orthorhombic Gd2MgThO6 [#36] by r²SCAN -> magnetic moment 0.00 μB/atom
Zr36Ni11BiN12 [Pm], (011) surface, no spin by r²SCAN -> specific surface energy 1.43 J m⁻²
orthorhombic VWNi2B2 [#31] by r²SCAN -> bulk modulus B0 308 GPa
Co17Ni12 [I-43m] by r²SCAN -> largest site-resolved magnetic moment 2.04 Bohr magnetons, magnetization 1.48 T, modulus of the electron spin polarization P(EF) 72 %, ferromagnetic stabilization energy relative to the lowest competing magnetic order 32 meV per magnetic atom
trigonal BaCa9Ir20 [#164] by r²SCAN -> decomposition energy ΔEd (compound minus competing phases) 42 meV atom⁻¹, E_coh 5.93 eV/atom
tetragonal AlSbO4(100) surface [#113] by r2SCAN+rVV10 -> specific surface energy 1.74 J m⁻²
tetragonal Mg2SbI [#122] by r2SCAN+rVV10 -> average volume per atom 35.5 Å^3/atom
monoclinic Ag2Se(001) surface [#14] by r²SCAN -> valence band maximum below the vacuum level 5.31 eV
Ca4TiN4 [Cmcm] by r²SCAN -> average volume per atom 16.0 Å^3/atom; vs lab value: Ca4TiN4 (P-1): volume = 15.77 Å³/atom (diffraction)
Ti4TaGe3 [I4/mcm] by r²SCAN -> average volume per atom 16.1 Å^3/atom
trigonal Cs2NaFe2Co10As36 [#147] by r²SCAN -> formation energy from the elements -0.25 eV/atom
rhombohedral In2Ti2Mo2N3 [#166] by r²SCAN -> magnetic moment 0.00 μB/atom
In2Cr2Ti4N5 [P-3m1], neutral In vacancy, In-rich by r²SCAN -> defect formation energy 0.30 eV
tetragonal Rh2MoO6 [#136] by r2SCAN+U -> largest site-resolved magnetic moment 0.68 Bohr magnetons, magnetization 0.00 T, modulus of the electron spin polarization P(EF) 67 %
monoclinic AgCoP2S6 [#5] by r2SCAN+rVV10 -> energy barrier for interlayer sliding 1.38 meV Å⁻²
tetragonal LiMg14InS16 [#139] by HSE06 -> magnetic moment 0.00 μB/atom